## Hf2ZrS4Se2, Nb_Zr in a sheet, 1 out of 4
HSE06 results
ionisation energy: 6.19 eV

## Ga2Se3 (space group C2/m), sheet, 2 layers
LDA results
ionisation energy: 5.46 eV

## monoclinic CrSeI (space group No. 11), two-dimensional (2D) nanosheet, 1-layer-thick film
TM results
ionisation energy: 5.35 eV

## InSeO3F (space group P-1), (001) surface, 13.1 Å film
vdW-DF3-opt1 results
ionisation energy: 7.20 eV

## cubic cesium thorium chloride (Cs2ThCl6) (space group No. 225), (111) slab, t_film = 6.2 Å
PBEsol results
ionisation energy: 7.11 eV

## orthorhombic cadmium tin sulfide (CdSn2S3) (space group No. 44), two-dimensional (2D) nanosheet, 2 monolayers
r²SCAN+rVV10 results
ionisation energy: 4.72 eV

## hexagonal scandium indium sulfide (ScInS2) (space group No. 194), (11-20) slab, t_film = 7.3 Å
PBEsol results
ionisation energy: 4.53 eV

## post-perovskite CaSnO3, (110) slab, t_film = 9.0 Å
optB86b-vdW results
ionisation energy: 5.86 eV
measured: CaSnO3 (Pnma): ionisation energy = 8.207 eV (film, 17 nm, in situ UPS)

## trigonal strontium platinum tungsten oxide (SrPtWO6) (space group No. 149), (11-20) slab, t_film = 7.9 Å
HSE06 results
remark: doubtful: a missing or small moment may come from starting with too little spin, or none
ionisation energy: 6.82 eV

## GaSF, two-dimensional (2D) nanosheet
HSE06 results
remark: doubtful
ionisation energy: 7.84 eV

## monoclinic RbHS (space group No. 11), (010) slab, t_film = 15.1 Å
r2SCAN results
ionisation energy: 4.83 eV

## Mn2As2O7 (space group C2/m), (110) surface, 10.4 Å film
HSE06 results
remark: not the ground state
ionisation energy: 7.01 eV